First-principles data

PBEsol predicts that Zn$_2$CdBe$_2$S$_5$ (space group #160) (+1% equibiaxial strain in (11$\bar{2}$0)) has a strain energy of 1.738 meV atom⁻¹ and a direction-averaged in-plane stress σ$_{ip}$ (positive for tension) of 1.527 GPa.

PBEsol gives V$_2$CaO$_6$ (space group #12) a ΔH$_f$ of -2.66 eV/atom. In the lab, it shows a formation enthalpy of -2329 kJ/mol (298 K, Kubaschewski's thermochemical tables).

HSE06 predicts that SrCa$_2$I$_6$ (space group #189) has a calculated direct band gap of 4.086 eV.

HSE06 predicts that PbCdSn2Se4 (space group P2/m) has a calculated energy gap of 0.00 eV.

LDA gives ordered Zr$_{0.5}$Ti$_{0.5}$Te$_2$ (space group #10) (+2.4% equibiaxial strain in (100)) an atomic volume of 27.9 Å3/atom.

rVV10 gives MnGa4 (space group Im-3m) (+2% biaxial strain in the (111) plane) a DOS near E$_F$ (about ±0.4 eV) of 0.419 states/eV per atom and a maximum site-projected spin moment of 1.177 μB. When unstrained MnGa4 (cubic PtHg4 type, Im-3m) is measured, the ordered moment is 0.8 μB (for Mn, 1.5 K, neutron powder diffraction).

PBEsol predicts that BeNaP (space group #187) has an incompressibility of 53 GPa.

HSE06 predicts that zinc-blende HgTe (-4.5% equibiaxial strain in (001)) has a strain energy of 20.29 meV atom⁻¹ and a direction-averaged in-plane stress σ$_{ip}$ (positive for tension) of -2.121 GPa.

DD-PBE0 gives ZnHgMg$_2$Se$_4$ (space group #156) (in the unit cell of Mg$_2$HgZnS$_4$) a calculated energy gap of 2.07 eV.

PBEsol predicts that Ga$_2$ZnPd$_2$Y (space group #164) has a C$_{33}$ of 119.4 GPa, a C$_{44}$ of 34.86 GPa, a Drude plasma energy ħω_p averaged over directions of 5.311 eV, an ab-plane unscreened plasma frequency of 5.714 eV, a Drude plasma frequency for light polarized along c of 4.394 eV and a product of resistivity and electron mean free path, averaged over directions of 12.26 10⁻¹⁶ Ω m².

PBEsol gives ZnAuNd$_2$Si$_2$ (space group #187) (P = 6 GPa) an atomic volume of 19.6 Å3/atom.

MACE-MPA-0 (machine-learned potential) gives Mg4IrPdIn2 (space group P-6m2) a G$_{VRH}$ of 25.56 GPa, an aggregate Young's modulus Y (VRH) of 68.52 GPa, a C$_{11}$ of 120.0 GPa, a C$_{12}$ of 85.40 GPa, a C$_{13}$ of 28.48 GPa and a C$_{33}$ of 126.7 GPa.

TASK gives rhombohedral F6 Ra1 Sn1 (space group R-3, #148) an electron effective mass m* of 0.77 m₀.

r2SCAN gives RuTa$_2$ (space group #123) a ΔH$_f$ of -0.31 eV/atom.

r2SCAN gives YSO (space group Cmce) a m$_h$* (harmonic average over directions) of 0.605 m₀.

PET-MAD-S 1.6+D3(BJ) (machine-learned potential) gives Ra2MgCaSe4 (space group P2/m) a G$_{VRH}$ of 24.88 GPa, an aggregate Young's modulus Y (VRH) of 63.27 GPa, a ν$_H$ of 0.272, an aggregate compressional wave velocity V$_P$ of 3.744 km s⁻¹, an isotropic aggregate V$_S$ of 2.096 km s⁻¹ and a Debye temperature (elastic) of 222.3 K.